Calculated properties

According to r²SCAN+D3(BJ), Hf$_{2}$Te$_{2}$SeS$_{7}$ (P1, #1) has a ΔH$_{f}$ of -0.9 eV atom⁻¹. At the vdW-DF-cx level, Hf$_{2}$SnS$_{3}$Te$_{3}$ (P3m1, #156) (remark: doubtful: it includes the strain energy of another functional's geometry) shows a ΔH$_{f}$ of -0.9 eV atom⁻¹. According to MACE-MPA-0 (machine-learned potential), TiZrSb (I4mm, #107) has a ΔH$_{f}$ of -0.5 eV atom⁻¹. According to PBEsol, VCu$_{2}$ (Cmcm, #63) has a ΔH$_{f}$ of 0.2 eV atom⁻¹. According to mBEEF, TiGeO$_{4}$ (I-4m2, #119) has a ΔH$_{f}$ of -2.6 eV atom⁻¹. At the vdW-DF-C09 level, LiSnP (P3m1) shows a ΔH$_{f}$ of -0.3 eV atom⁻¹. According to PET-OMAD-S (machine-learned potential), Mg$_{4}$IrCu (I422, #97) has a ΔH$_{f}$ of -0.2 eV atom⁻¹. At the PET-MAD-S 1.6 (machine-learned potential) level, BaYF$_{5}$ (P4/mmm, #123) shows a ΔH$_{f}$ of -4.4 eV atom⁻¹. According to vdW-DF-cx, Ag$_{4}$Zr$_{2}$Se$_{3}$S$_{3}$ (Cm, #8) (remark: doubtful: it includes the strain energy of another functional's geometry) has a ΔH$_{f}$ of -0.8 eV atom⁻¹. At the PET-OMAD-S (machine-learned potential) level, Ga2AlP2As (Imm2) shows a ΔH$_{f}$ of -0.4 eV atom⁻¹. At the r2SCAN level, Li4Ge4AsP3 (R3m) shows a ΔH$_{f}$ of -0.4 eV atom⁻¹. According to HSE06, Ca2OS (R-3m) (remark: doubtful: two programs disagree under PBEsol) has a ΔH$_{f}$ of -2.5 eV atom⁻¹. At the HSE06 level, Ga$_{4}$N$_{3}$As (Pmm2, #25) (remark: doubtful: it includes the strain energy of another functional's geometry) shows a ΔH$_{f}$ of -0.3 eV atom⁻¹. According to HSE06, RbKCa$_{2}$As$_{2}$ (P4mm, #99) has a ΔH$_{f}$ of -0.9 eV atom⁻¹. At the r2SCAN level, GaAl$_{4}$BAs$_{6}$ (Cm, #8) shows a ΔH$_{f}$ of -0.4 eV atom⁻¹. According to HSE06, yttrium dialuminide (P6/mmm, #191) has a ΔH$_{f}$ of -0.6 eV atom⁻¹. When YAl2 (Fd-3m) is measured, the formation enthalpy is -160 kJ/mol, or -0.554 eV per atom (give or take 0.026, at 298 K, by high-temperature Calvet calorimetry). According to rev-vdW-DF2, AgInSnTe$_{3}$Se (P1, #1) has a ΔH$_{f}$ of -0.3 eV atom⁻¹. According to PET-OMAD-S (machine-learned potential), Nb$_{6}$CN$_{2}$ (P312, #149) has a ΔH$_{f}$ of -0.9 eV atom⁻¹. At the HSE06 level, PtZn$_{2}$ (P-3m1, #164) shows a ΔH$_{f}$ of -0.3 eV atom⁻¹. According to PBEsol, Ge$_{2}$Nb$_{2}$O$_{7}$ (C2/m, #12) has a ΔH$_{f}$ of -2.1 eV atom⁻¹. According to PET-OMat-S (machine-learned potential), LaInAl (P6$_{3}$/mmc, #194) has a ΔH$_{f}$ of -0.5 eV atom⁻¹. At the LDA level, InAlPSb (P222$_{1}$, #17) shows a ΔH$_{f}$ of -0.2 eV atom⁻¹. According to r²SCAN+rVV10, BaAg$_{2}$SiSe$_{4}$ (I-42m, #121) has a ΔH$_{f}$ of -0.9 eV atom⁻¹. At the vdW-DF3-opt2 level, YTaGe (P4/nmm) shows a ΔH$_{f}$ of -0.6 eV atom⁻¹. According to PBEsol, vanadium aluminum carbide (R3m, #160) has a ΔH$_{f}$ of -0.6 eV atom⁻¹. Experiment gives V2AlC (P63/mmc) a formation enthalpy of -188 kJ/mol (give or take 0.037, at 298 K, from a reaction's equilibrium temperature). At the PBEsol level, MgZn$_{4}$Te$_{4}$Se (I-4, #82) shows a ΔH$_{f}$ of -0.5 eV atom⁻¹. According to HSE06, Cu$_{2}$HgSnS$_{2}$Te$_{2}$ (C2, #5) has a ΔH$_{f}$ of -0.3 eV atom⁻¹. At the MACE-MPA-0 (machine-learned potential) level, BeCd$_{2}$Zn$_{5}$Te$_{8}$ (R3m, #160) shows a ΔH$_{f}$ of -0.4 eV atom⁻¹. According to HSE06, Al$_{5}$P$_{2}$As$_{2}$Sb (R3m, #160) has a ΔH$_{f}$ of -0.6 eV atom⁻¹. According to MS1, Mg$_{2}$Sc$_{6}$N (Fm-3m, #225) has a ΔH$_{f}$ of -0.4 eV atom⁻¹. According to optB88-vdW, ZrTaNb2 (Fm-3m) has a ΔH$_{f}$ of 0.1 eV atom⁻¹. According to TM, Cd$_{2}$SnPbPSb$_{3}$ (P1, #1) has a ΔH$_{f}$ of 0.1 eV atom⁻¹.